Simulation summary

[DFT (r2SCAN)] DyMnO3 (dysprosium manganese oxide) (P63cm) (remark: 4f moments left out; the magnetic order is undecided): largest local moment = 3.17 Bohr magnetons, saturation magnetisation μ_0M_s = 0.25 T, energetic preference for ferromagnetism over the lowest-lying alternative ordering = -41 meV per magnetic atom
[DFT (r2SCAN)] GdAgSe2 (gadolinium silver selenide) (R-3m): largest local moment = 6.98 Bohr magnetons, saturation magnetisation μ_0M_s = 0.00 T, energetic preference for ferromagnetism over the lowest-lying alternative ordering = -3 meV per magnetic atom
[DFT (r2SCAN)] Cr2B3 (chromium boride) (Cmcm): largest local moment = 1.62 Bohr magnetons, saturation magnetisation μ_0M_s = 0.00 T, Fermi-level spin polarization magnitude = 0.00 %
[DFT (r2SCAN)] Fe-Ga-Al compound Fe6Ga2Al (P-3m1): largest local moment = 2.79 Bohr magnetons, saturation magnetisation μ_0M_s = 1.56 T, Fermi-level spin polarization magnitude = 63 %, energetic preference for ferromagnetism over the lowest-lying alternative ordering = 35 meV per magnetic atom
[DFT (r2SCAN)] La16CuO16Se3S8 (Cm) (remark: the magnetic order is undecided): largest local moment = 0.37 Bohr magnetons, saturation magnetisation μ_0M_s = 0.01 T, energetic preference for ferromagnetism over the lowest-lying alternative ordering = -1 meV per magnetic atom
[r2SCANh] Ti15VS32 (R-3m) (remark: the magnetic order is undecided): largest local moment = 0.96 Bohr magnetons, saturation magnetisation μ_0M_s = 0.01 T
[DFT (r2SCAN)] Sc6O (scandium oxide) (P-31m): largest local moment = 0.19 Bohr magnetons, saturation magnetisation μ_0M_s = 0.00 T, Fermi-level spin polarization magnitude = 0.00 %, energetic preference for ferromagnetism over the lowest-lying alternative ordering = -4.5 meV per magnetic atom
[r2SCAN+U] Sr2CuTeO6 (I4/m): largest local moment = 0.73 Bohr magnetons, saturation magnetisation μ_0M_s = 0.00 T, energetic preference for ferromagnetism over the lowest-lying alternative ordering = -3 meV per magnetic atom; vs measured: ordered moment = 0.69 μB (for Cu, at 1.5 K, by neutron diffraction)
[DFT (r2SCAN)] LiMnSiO4 (Cmcm): largest local moment = 3.25 Bohr magnetons, saturation magnetisation μ_0M_s = 0.00 T, energetic preference for ferromagnetism over the lowest-lying alternative ordering = -3 meV per magnetic atom
[r2SCAN+rVV10] Bi7PtSb24S48 (P1) (remark: the magnetic order is undecided): largest local moment = 0.33 Bohr magnetons, saturation magnetisation μ_0M_s = 0.01 T, energetic preference for ferromagnetism over the lowest-lying alternative ordering = 0.0 meV per magnetic atom
[r2SCAN+U] FeVO4 (iron vanadium oxide) (C2/m): largest local moment = 3.95 Bohr magnetons, saturation magnetisation μ_0M_s = 0.00 T, energetic preference for ferromagnetism over the lowest-lying alternative ordering = -13 meV per magnetic atom; vs measured: FeVO4 (P-1): ordered moment = 4.51 μB (for Fe, the largest of three sites, along the ellipse's major axis, at 2 K, by neutron diffraction)
[r2SCAN+D4] Y4As3 (yttrium arsenide) (I-43d) (remark: the magnetic order is undecided): largest local moment = 0.21 Bohr magnetons, saturation magnetisation μ_0M_s = 0.14 T, Fermi-level spin polarization magnitude = 26 %, energetic preference for ferromagnetism over the lowest-lying alternative ordering = 4 meV per magnetic atom
[DFT (r2SCAN)] Li-Ba-In compound Li2BaIn (Pmmn) (remark: the magnetic order is undecided): largest local moment = 0.09 Bohr magnetons, saturation magnetisation μ_0M_s = 0.05 T, Fermi-level spin polarization magnitude = 27 %
[DFT (r2SCAN)] Ti2TaSe4 (titanium tantalum selenide) (C2/m) (remark: the magnetic order is undecided): largest local moment = 0.45 Bohr magnetons, saturation magnetisation μ_0M_s = 0.07 T, Fermi-level spin polarization magnitude = 7 %, energetic preference for ferromagnetism over the lowest-lying alternative ordering = -2 meV per magnetic atom
[r2SCAN+rVV10] Zr-Co-In compound Zr2Co2In (P4/mbm): largest local moment = 1.38 Bohr magnetons, saturation magnetisation μ_0M_s = 0.00 T, Fermi-level spin polarization magnitude = 0.00 %, energetic preference for ferromagnetism over the lowest-lying alternative ordering = -32 meV per magnetic atom
[DFT (r2SCAN)] Ba2CuWO6 (barium copper tungsten oxide) (I4/mmm): largest local moment = 0.68 Bohr magnetons, saturation magnetisation μ_0M_s = 0.00 T, energetic preference for ferromagnetism over the lowest-lying alternative ordering = -33 meV per magnetic atom